Computed values

| crystal | symmetry | system | functional | result | expt. |
|---|---|---|---|---|---|
| Fe5CrO8 | P2/m, #10 | - | PBE+U | a 6.015 Å; b-axis lattice constant 5.977 Å; c lattice constant 8.663 Å; cell angle beta (conventional cell) 90.40 ° | - |
| Heusler FeNi2Si | - | - | DFT-PBEsol | a 5.576 Å; D_calc 7.713 g cm⁻³; average distance from each atom to its closest neighbor 2.414 Å | a = 5.563 Å (X-ray diffraction) |
| InGa2As3 | Imm2, #44 | -0.5% biaxial strain in the (010) plane | DFT-PBEsol | a 4.077 Å; b-axis lattice constant 12.33 Å; c lattice constant 5.777 Å; D_calc 5.477 g cm⁻³; average distance from each atom to its closest neighbor 2.473 Å; smallest first-neighbour distance of arsenic 2.447 Å | - |
| InGaO3 | R32, #155 | +2.4% biaxial strain in the (0001) plane | DFT-PBE | a 5.473 Å; c lattice constant 13.84 Å; D_calc 6.452 g cm⁻³; average distance from each atom to its closest neighbor 2.081 Å; smallest first-neighbour distance of oxygen 2.035 Å; first-shell O bond distance (max.) 2.141 Å | - |
| Dy8MnGa3 | P6_3mc, #186 | - | DFT-PBE | a 10.07 Å; c lattice constant 6.881 Å | - |
| In6P3As2Sb | P3m1, #156 | -0.5% biaxial strain in the (0001) plane | DFT-PBEsol | a 4.258 Å; c lattice constant 21.11 Å; D_calc 5.278 g cm⁻³; average distance from each atom to its closest neighbor 2.583 Å; smallest first-neighbour distance of phosphorus 2.532 Å; first-shell P bond distance (max.) 2.584 Å | - |
| tetragonal Mo5Si3 | I4/mcm | -0.5% biaxial strain in the (001) plane | DFT-PBE | a 9.639 Å; c lattice constant 4.933 Å; D_calc 8.174 g cm⁻³; average distance from each atom to its closest neighbor 2.513 Å; smallest first-neighbour distance of molybdenum 2.466 Å; first-shell Mo bond distance (max.) 3.230 Å | unstrained Mo5Si3 (I4/mcm): a = 9.62, c = 4.9 Å (pure, not carbon-stabilised); unstrained Mo5Si3 (tetragonal, I4/mcm): density = 8.24 g/cm³ |
| TaReSe4 | P-6m2, #187 | - | PBE+D3(BJ) | a 3.389 Å; c lattice constant 12.27 Å; D_calc 9.289 g cm⁻³; average distance from each atom to its closest neighbor 2.553 Å; smallest first-neighbour distance of selenium 2.520 Å; first-shell Se bond distance (max.) 2.586 Å | - |
| GeBi2Sb2Te7 | P-3m1, #164 | - | rev-vdW-DF2 | a 4.346 Å; c lattice constant 23.82 Å; D_calc 6.936 g cm⁻³; average distance from each atom to its closest neighbor 3.061 Å | - |
| Ga6AsN5 | P31m, #157 | -0.8% biaxial strain in the (0001) plane | DFT-PBE | a 5.769 Å; c lattice constant 5.479 Å; D_calc 5.922 g cm⁻³; average distance from each atom to its closest neighbor 2.010 Å; smallest first-neighbour distance of nitrogen 1.947 Å; first-shell N bond distance (max.) 2.052 Å | - |
| HgZn3S4 | P3m1, #156 | - | DFT-PBE | a 3.928 Å; c lattice constant 13.03 Å; D_calc 5.009 g cm⁻³; average distance from each atom to its closest neighbor 2.382 Å | - |
| GeSi4 | R3m, #160 | +1.5% biaxial strain in the (0001) plane | DFT-PBEsol | a 3.931 Å; c lattice constant 47.09 Å; D_calc 2.924 g cm⁻³; average distance from each atom to its closest neighbor 2.370 Å; smallest first-neighbour distance of silicon 2.350 Å; first-shell Si bond distance (max.) 2.405 Å | - |
| GeAs2S2Te2 | R3m, #160 | - | rev-vdW-DF2 | a 3.887 Å; c lattice constant 38.16 Å; D_calc 5.406 g cm⁻³; average distance from each atom to its closest neighbor 2.698 Å | - |
| VFeP2S6 | C2, #5 | +1% biaxial strain in the (001) plane | rVV10 | a 5.906 Å; b-axis lattice constant 10.57 Å; c lattice constant 6.618 Å; D_calc 3.032 g cm⁻³; average distance from each atom to its closest neighbor 2.149 Å; smallest first-neighbour distance of sulfur 2.054 Å | - |
| Ta2Re2SeTe7 | P3m1, #156 | at 4.5 GPa | r2SCAN+rVV10 | a 3.562 Å; c lattice constant 25.84 Å; D_calc 9.979 g cm⁻³; average distance from each atom to its closest neighbor 2.686 Å; smallest first-neighbour distance of selenium 2.514 Å; first-shell Se bond distance (max.) 2.514 Å | - |
| RbFeMo2O8 | P-3m1, #164 | - | PBE+U | a 5.761 Å; c lattice constant 7.765 Å | a = 5.69, c = 7.48 Å |
| Si4C3Ge | Pm, #6 | +1% biaxial strain in the (001) plane | DFT-PBEsol | a 5.462 Å; b-axis lattice constant 3.219 Å; c lattice constant 5.748 Å; D_calc 3.632 g cm⁻³; average distance from each atom to its closest neighbor 1.958 Å; smallest first-neighbour distance of silicon 1.860 Å | - |
| W3Mo2 | I4/mmm, #139 | - | DFT-PBEsol | a 3.145 Å; c lattice constant 15.74 Å; D_calc 15.86 g cm⁻³; average distance from each atom to its closest neighbor 2.722 Å | - |
| SiGe5N8 | Pm | - | DFT-r2SCAN | a 7.966 Å; b-axis lattice constant 3.052 Å; c lattice constant 7.980 Å; D_calc 4.968 g cm⁻³; average distance from each atom to its closest neighbor 1.805 Å; cell angle beta (conventional cell) 119.9 ° | - |
| Ge4N4OS | Cm, #8 | -3% biaxial strain in the (001) plane | DFT (LDA) | a 5.533 Å; b-axis lattice constant 9.550 Å; c lattice constant 5.108 Å; D_calc 4.856 g cm⁻³; average distance from each atom to its closest neighbor 1.830 Å; smallest first-neighbour distance of nitrogen 1.811 Å | - |
| Pt3PdSi4 | Pm | +1% uniaxial strain along [100] | DFT-PBE | a 5.704 Å; b-axis lattice constant 3.577 Å; c lattice constant 6.019 Å; D_calc 10.87 g cm⁻³; average distance from each atom to its closest neighbor 2.446 Å; smallest first-neighbour distance of silicon 2.436 Å | - |
| SnGe2N4 | Imma, #74 | +1.5% biaxial strain in the (001) plane | DFT-PBE | a 6.163 Å; b-axis lattice constant 6.208 Å; c lattice constant 8.488 Å; D_calc 6.545 g cm⁻³; average distance from each atom to its closest neighbor 1.991 Å; smallest first-neighbour distance of tin 2.150 Å | - |
| HfZrSnO6 | P3m1, #156 | at 2.5 GPa | DFT-PBE | a 3.564 Å; c lattice constant 9.025 Å; D_calc 8.100 g cm⁻³; average distance from each atom to its closest neighbor 2.194 Å; smallest first-neighbour distance of zirconium 2.196 Å; first-shell Zr bond distance (max.) 2.278 Å | - |
| SnGeS2 | Cm, #8 | -1.5% biaxial strain in the (001) plane | DFT (LDA) | a 6.662 Å; b-axis lattice constant 3.814 Å; D_calc 5.154 g cm⁻³; average distance from each atom to its closest neighbor 2.658 Å | - |